DFT results

cubic gallium tantalate (GaTaO$_4$) [F-43m] was studied in OFR2, where its volume equals 25.1 Å³ per atom. rhombohedral Zn$_4$CdSe$_5$ [R3m] (-1.5% equibiaxial strain in (0001)) was studied in r²SCAN, where its energy relative to the unstrained cell equals 4.056 meV/atom and its mean in-plane stress, positive in tension equals -1.850 GPa. Within PBEsol, trigonal Sc$_2$CH$_2$ [P-3m1] (under biaxial strain of +1% in the (0001) plane, other dimensions fixed) is found to have a lowest optical phonon at the zone centre (negative if imaginary) of 215.2 cm⁻¹. Within HSE12s, rhombohedral AlV$_3$Nb$_2$ [R-3m] (-1.2% equibiaxial strain in (11-20)) is found to have a calculated band gap of 0.00 eV. orthorhombic AlGaNbTi [Pmmm] (+2% equibiaxial strain in (100)) was studied in PBEsol, where its lowest optical phonon at the zone centre (negative if imaginary) equals 159.6 cm⁻¹. rutile TiO2 [P42/mnm] was studied in MACE-MPA-0 (machine-learned potential), where its volume equals 10.7 Å³ per atom. When TiO2 (P42/mnm) is measured, the volume is 10.40 Å³/atom (diffraction). Within GW (G₀W₀@HSE06), monoclinic PbBr$_3$ [C2/m] (+3.38% shear, axes [100] and [010]) is found to have a calculated smallest direct gap of 3.892 eV. Within r²SCAN, Cu3AsSe4 [P-43m] (at 1.5 GPa) is found to have a volume of 21.0 Å³ per atom.